Computed values

ScZr4Ni5Sn5 (space group R3m), neutral Zr on the Sn site (ZrSn) (site 3 of 5), supercell of 45 atoms | r²SCAN | mean outward shift of the defect site's first shell of neighbours -0.100 Å | largest shift of a host atom 0.106 Å
Mg5Se4Te (space group I4/m) | GGA-PBEsol | formation energy -1.16 eV/atom
Sr2Au3Zn4Sn (space group P-4m2) | r²SCAN | formation energy -0.52 eV/atom
TaCo4Ga3 (space group I4/mmm) | PET-OMat-S (machine-learned potential) | bulk modulus 169 GPa
Y2Pt2Bi (1 0 0) (space group P4/mbm), 15.8 Å slab | BEEF-vdW | work function 3.56 eV
diarsenic triselenide (space group Pnma) | rev-vdW-DF2 | volume 24.3 Å³/atom [experiment: As2Se3 (P21/c): volume = 25.93 Å³/atom (diffraction)]
Ni5SiSe2 (space group I4/mmm), free-standing 2D crystal, 1 ML | HSEsol | work function 4.94 eV
cadmium diarsenide (space group I4122), Sr-on-Cd substitution (SrCd), substitution level 1/16 | GGA-PBEsol | substitution energy -1.53 eV